Computed values

We ran r²SCAN on BaHOBr (No. 186) and found that its static dielectric constant κ is 6.8.
We ran AM05 on BaY3Pd (No. 221) and found that its ΔHf is -0.19 eV atom⁻¹.
When Na3TaSe4 (I-42m) is calculated with r²SCAN, the cell volume per atom is 32.1 Å³ per atom.
When GaNbO4 (No. 82) is calculated with r²SCAN, the incompressibility is 23 GPa.
We ran GGA-PBEsol on Sm2ZnGa (No. 123) and found that its ΔHf is -0.41 eV atom⁻¹.
When Zn2SeTe (P3m1) (at 0.5 GPa) is calculated with HSE, the unit-cell parameter a is 4.174 angstrom, the c lattice constant is 20.54 angstrom, the crystal density is 5.424 g/cm³, the average nearest-neighbor distance is 2.529 angstrom, the minimum first-shell distance around Zn is 2.463 angstrom and the maximum distance from Zn to its first-shell neighbors is 2.657 angstrom.
When Ti2IrRh (No. 225) is calculated with r2SCAN+D3(BJ)-ATM, the cell volume per atom is 14.7 Å³ per atom.
We ran GGA-PBEsol on Ba2ZnSeO6 (No. 225) and found that its longitudinal sound velocity vl (polycrystalline) is 5.511 km/s, its polycrystalline shear wave velocity is 2.897 km/s and its ΘD (elastic) is 415.8 K.
We ran PET-OMAD-S (machine-learned potential) on Ti5Nb (P-62m) (remark: doubtful: the cell is unstable against strain in DFT) and found that its polycrystalline shear modulus in the Voigt-Reuss-Hill approximation is 43.89 GPa, its polycrystalline Young's modulus (Hill) is 117.0 GPa, its elastic stiffness coefficient c11 is 177.9 GPa, its elastic stiffness coefficient c12 is 81.86 GPa, its elastic stiffness coefficient c13 is 82.38 GPa and its elastic stiffness coefficient c33 is 200.4 GPa.
When Cd2ZnSeTe2 (I-4m2) (+2.4% shear strain between [001] and [100]) is calculated with GGA-PBEsol, the strain energy per atom is 1.277 meV per atom and the shear stress component is 0.569 GPa.
We ran evGW0@r2SCAN on Cd3HgS3Te (No. 25) and found that its computed minimum vertical band gap is 0.947 eV.
When Li4Pd4Ge (No. 139) is calculated with PET-OMat-S (machine-learned potential), the lowest zone-center optical phonon frequency (negative if imaginary) is 84.76 cm-1.
We ran PET-OMAD-S (machine-learned potential) on Ta2O5 (No. 12) (3 GPa) and found that its cell volume per atom is 13.2 Å³ per atom. When Ta2O5 (Pmmm) at ambient pressure is measured, the volume is 12.73 Å³/atom (diffraction).
When RbKNaTiOF5 (No. 44) is calculated with r²SCAN (remark: doubtful: the cell and its end members may not have kept one structure), the energy of mixing ΔE_mix (reference states: K2NaTiOF5 and Rb2NaTiOF5, both in space group I4mm) is 1.851 meV per atom.
When AlGa3P2Sb2 (No. 5) is calculated with AK13, the hole eff. mass (directional harmonic avg.) is 0.256 m_e.
We ran PET-OMat-S (machine-learned potential) on cubic BAs (No. 216) (uniaxially strained by +1.6% along [110], zero transverse strain) and found that its lowest zone-center optical phonon frequency (negative if imaginary) is 667.5 cm-1.